According to DFT (r2SCAN), MgZn2Te3 [P3m1] (on the lattice of MgCd2Te3) has a theoretical E_gap of 1.42 eV.
At the DFT (r2SCAN) level, AuCu3-type LuPt₃ shows a V/N of 16.6 A^3/atom. In experiments on LuPt3 (Pm-3m), the volume is 16.33 Å³/atom (diffraction).
According to DFT (PBEsol), SrCd [Pm-3m] has a θD^el of 191.9 K.
At the DFT (r2SCAN) level, Ta3HfC4 [P4/mmm] (on the lattice of Ta3TiC4) shows a density of states N(E) averaged over approximately EF ± 0.2 eV of 0.284 states/eV per atom.
At the DFT (PBEsol) level, bcc K (under 6 GPa pressure) shows a lattice parameter along the a axis of 4.318 Å, a density of 1.613 g/cm³, a ⟨dNN⟩ of 3.739 Å, a minimum first-shell distance around K of 3.739 Å, a longest center-to-vertex distance in the K coordination polyhedron of 3.739 Å and a relative volume change of -43.08 %. In experiments on K (Im-3m) at ambient pressure, the density is 860 kg/m³ (at STP). In experiments on K (bcc, Im-3m) at ambient pressure, a = 5.33 Å.
According to DFT (PBE), ordered Hf₀.₅Zr₀.₅C [P4/mmm] has a density of states N(E) averaged over approximately EF ± 0.4 eV of 0.151 states/eV per atom and a ΔE_mix vs. Fm3̄m ZrC and Fm3̄m HfC of 1.712 meV atom⁻¹.
According to PET-OMAD-S (machine-learned potential), Ga2 Y1 [P6/mmm] ((0001)-plane biaxial strain: +3.6%, cell clamped out of plane) has a wavenumber of the lowest-lying optical phonon at the Brillouin zone centre (negative if imaginary) of -27.53 cm-1.
According to PBE+D3, antifluorite Na₂O has a V/N of 14.0 A^3/atom. Experimentally, it has a volume of 14.25 Å³/atom (diffraction).
At the PW91 level, ordered Sc₀.₂₅Ga₀.₂₅Al₀.₅N [P4̄2m] ((001)-plane biaxial strain: +3.6%, cell clamped out of plane) shows a theoretical E_gap of 2.45 eV.
According to MACE-MPA-0 (machine-learned potential), TiRu3Nb2 [P-3m1] has a heat of formation of -0.36 eV/atom.
At the PET-OMAD-S (machine-learned potential) level, NaCl-type BaO (remark: without LO-TO splitting) shows a highest-frequency Γ mode without LO–TO splitting of 85 cm-1. When it is measured, the highest zone-centre phonon is 146 cm⁻¹ (infrared TO mode).
At the DFT (PBEsol) level, Mg1 O1 [Fm3̄m] (under 3 GPa pressure) (remark: without LO-TO splitting) shows a highest-frequency Γ mode without LO–TO splitting of 409 cm-1. Experimentally, Mg1 O1 (rocksalt, Fm-3m) at ambient pressure has a highest zone-centre phonon of 396 cm⁻¹ (single crystal, 300 K, infrared spectroscopic ellipsometry).
At the DFT (PBEsol) level, Ru2 Ti1 V1 [Fm3̄m] shows a V/N of 13.6 A^3/atom.
At the DFT (PBEsol) level, trigonal Mg₃Sb₂ (+2% strain applied along the [112̄0] axis) shows a wavenumber of the lowest-lying optical phonon at the Brillouin zone centre (negative if imaginary) of 72.94 cm-1.
According to rigid-ion Morse (force field), α-quartz GeO₂ has a V/N of 16.6 A^3/atom. Experimentally, it has a volume of 13.53 Å³/atom (diffraction).
According to DFT (PBEsol), As2 B1 Ga1 [R3m] (+0.8% (0001) biaxial strain) has a V/N of 18.2 A^3/atom.
At the DFT (r2SCAN) level, Au1 Ge1 La1 [P6₃mc] shows a heat of formation of -0.98 eV/atom.
At the revPBE level, cubic Li₂S (shear strain of +3% between the [110] and [001] directions) shows an E(ε) − E(0) of 1.291 meV atom⁻¹ and a τ of 0.838 GPa.
According to PW91, InGaB2N4 [I-4] (remark: doubtful: it includes the strain energy of another functional's geometry) has a heat of formation of -0.62 eV/atom.
At the DFT (PBE) level, SnSi3 [P3m1] shows a density of states N(E) averaged over approximately EF ± 0.2 eV of 0.084 states/eV per atom.
According to HSE06@PBE, cubic Li₃Sb (+0.8% (001) biaxial strain) has a theoretical Eg (direct) of 2.989 eV. Measurements on Li3Sb (Fm-3m) find a smallest direct gap of 3.1 eV (film, optical).
At the MEAM (force field) level, CsCl-type PdCu (+1.2% (001) biaxial strain) shows an E(ε) − E(0) of 0.512 meV atom⁻¹ and an average in-plane stress (σxx + σyy)/2 (tensile > 0) of 0.583 GPa.
According to GFN1-xTB (tight binding), CuAu-ordered In₀.₅Ga₀.₅P [P4̄m2] has a ΔE_mix vs. F4̄3m InP and F4̄3m GaP of -126.1 meV atom⁻¹.
At the GW (G0W0@PBE) level, Na3As-type Li₃P (+2% (112̄0) biaxial strain) shows a theoretical E_gap of 1.43 eV.
According to DFT (PBEsol), hcp Na (remark: without LO-TO splitting) has a highest-frequency Γ mode without LO–TO splitting of 117 cm-1.
According to DFT (PBEsol), Pt1 Si1 [Pmma] (remark: doubtful) has a mean carrier speed at the Fermi energy of 6.479 10⁵ m/s.
According to DFT (PBEsol), Nb₂AlC MAX phase [P6₃/mmc] has a V/N of 14.3 A^3/atom.
According to GW (G0W0@PBE), half-Heusler LiMgP [F4̄3m] has a theoretical Eg (direct) of 3.453 eV.
At the DFT (PBEsol) level, C1 Ta1 W1 [R3m] shows a ⟨ρλ⟩ (orientational average) of 9.241 10⁻¹⁶ Ω m², an ab-plane ρ × λ of 9.157 10⁻¹⁶ Ω m², a ρ0λ along c of 9.413 10⁻¹⁶ Ω m², a Poisson's ratio from the Hill-averaged bulk and shear moduli of 0.350, an isotropic aggregate VP of 5.123 km s⁻¹ and a transverse sound velocity vt of the polycrystalline aggregate of 2.459 km s⁻¹.
According to DFT (PBEsol), vacancy-ordered double perovskite Cs₂SnCl₆ (-0.5% (001) biaxial strain) has a conduction-band effective mass of 0.54 mₑ.
At the hybrid DFT (HSE06) level, α-BeO shows a theoretical E_gap of 9.52 eV. Experiment gives it a band gap of 10.6 eV (wurtzite).
According to DFT (r2SCAN), ordered Ta₀.₅Nb₀.₅N [P6̄m2] has a V/N of 10.8 A^3/atom.